crystal & space group & case & measured & functional & result \\
\hline
anti-ThCr2Si2-type BiLa2O2 & - & ε_biax = +0.8% in the (001) plane & unstrained BiLa2O2 (I4/mmm): a = 4.084 Å (powder) & r2SCAN meta-GGA & a 4.111 angstrom; unit-cell edge length c 14.16 angstrom; crystal density 7.202 g/cm^3; mean nearest-neighbour distance 2.650 angstrom; minimum first-shell coordination distance d_min of La 2.380 angstrom; longest La bond length in the first coordination shell 2.380 angstrom \\
Pt2IBr3 & P1 & -2% biaxial strain in the (001) plane & - & r2SCAN meta-GGA & a 6.223 angstrom; lattice constant b 6.606 angstrom; unit-cell edge length c 8.985 angstrom; crystal density 6.966 g/cm^3; mean nearest-neighbour distance 2.469 angstrom; minimum first-shell coordination distance d_min of I 2.566 angstrom \\
ReB2-type RuB2 & P63/mmc & ε_[0001] = -1%, uniaxial & unstrained RuB2 (Pmmn): density = 7.567 g/cm³ (X-ray) & r2SCAN meta-GGA & a 2.919 angstrom; unit-cell edge length c 7.173 angstrom; crystal density 7.696 g/cm^3; mean nearest-neighbour distance 1.960 angstrom; minimum first-shell coordination distance d_min of Ru 2.177 angstrom; longest Ru bond length in the first coordination shell 2.197 angstrom \\
GaCdCuSe3 & Cm & - & - & r2SCAN meta-GGA & a 13.53 angstrom; lattice constant b 4.056 angstrom; unit-cell edge length c 5.820 angstrom; crystal density 5.566 g/cm^3; mean nearest-neighbour distance 2.439 angstrom; average nearest-neighbor distance around Cu (CN = 4) 2.413 angstrom \\